[rev-vdW-DF2] monoclinic Si2CGe (space group Pm): density of states within about 0.2 eV of the Fermi level = 0.164 states/eV per atom
[PET-OMAD-S (machine-learned potential)] trigonal TaVN (space group P3m1): volume = 12 Å³/atom
[GGA-PBEsol] orthorhombic InGaAlSb3 (space group Imm2), +3% shear, axes [010] and [100] (remark: without LO-TO splitting): top optical phonon = 316 cm-1
[PBE+D3(BJ)] Ag2Se (space group Fm-3m), -2.4% biaxial strain in the (001) plane: calculated band gap = 0.0 eV; vs expt.: unstrained Ag2Se (P212121): band gap = 0.2 eV (polycrystal)
[PET-MAD-S 1.6+D3(BJ) (machine-learned potential)] monoclinic In3Ga3N4Sb2 (space group Cm) (remark: without LO-TO splitting): top optical phonon = 619 cm-1
[PET-MAD-S 1.6 (machine-learned potential)] B2 LuAg: bulk modulus = 76 GPa
[GGA-PBE] orthorhombic Cd2InN (space group Cmcm): mean distance to the nearest neighbour = 2.467 Å, mean distance from the Cd site to its 2 nearest neighbours = 2.280 Å
[r²SCAN] SnSi5 (space group P3m1): energy of formation = 0.1 eV/atom
[MACE-MPA-0 (machine-learned potential)] cubic HgFe2S4 (space group Fd-3m): bulk modulus = 91 GPa
[MACE-MPA-0 (machine-learned potential)] cubic MnNi3 (space group Pm-3m): volume = 11 Å³/atom; vs expt.: volume = 11.60 Å³/atom (diffraction)
[GGA-PBE] Cu (copper), biaxially strained by +2% in the (001) plane, cell otherwise fixed: density of states within about 0.2 eV of the Fermi level = 0.312 states/eV per atom, mean Fermi velocity = 10.77 10⁵ m/s, energy relative to the unstrained cell = 7.995 meV/atom, mean in-plane stress, positive in tension = 5.212 GPa
[r2SCAN+rVV10] MgSn3O4 (space group Cm), +2.4% uniaxial strain along [001] (remark: without LO-TO splitting): top optical phonon = 592 cm-1